Simulation summary

Experimentally, InP (F-43m) has a volume of 25.41 Å³/atom (diffraction).
Task: estimate the GFN1-xTB (tight binding) result for InP (P42/mnm, No. 136).
Answer: volume 28.3 Å³/atom

Q: What does PBEsol give for Au3Ca2 (P-3m1, No. 164)?
A: The volume is 24.2 Å³/atom.